| formula | space group | case | method | result | measured |
|---|---|---|---|---|---|
| Ba₂MgO₆Se | Fm3̄m | - | DFT-LDA | calculated smallest direct gap 0.977 eV | - |
| AlB₂N₂P | P3m1 | - | HSE | calculated smallest direct gap 1.869 eV | - |
| BaO₅TiZr | C2/c | - | DFT-LDA | calculated smallest direct gap 3.477 eV | - |
| Be₂HgS₄Zn | Cm | - | GGA-PBEsol | calculated smallest direct gap 1.712 eV | - |
| C₄H₅N₃Te | P1̄ | - | HSE06+D3(BJ) | calculated smallest direct gap 3.834 eV; hole mass (harmonic mean over directions) 2.425 m_e; shear modulus (Hill average) 4.97 GPa; Young's modulus (Hill average) 13.18 GPa; Poisson's ratio (Hill average) 0.325 | - |
| PbSnO3 | I4/mcm | +1.5% biaxial strain in the (001) plane, other dimensions held | DFT-LDA | calculated smallest direct gap 1.699 eV | unstrained PbSnO3 (Fd-3m): band gap = 2.8 eV (powder, UV-vis diffuse reflectance) |
| Sn2BiNbO6 | R3 | +4.5% uniaxial strain along [11-20], other dimensions held | GW (G0W0 from r2SCAN) | calculated smallest direct gap 3.827 eV | - |
| O₁₂PbSnW₂Zn₂ | P3̄ | - | GGA-PBEsol | calculated smallest direct gap 1.589 eV | - |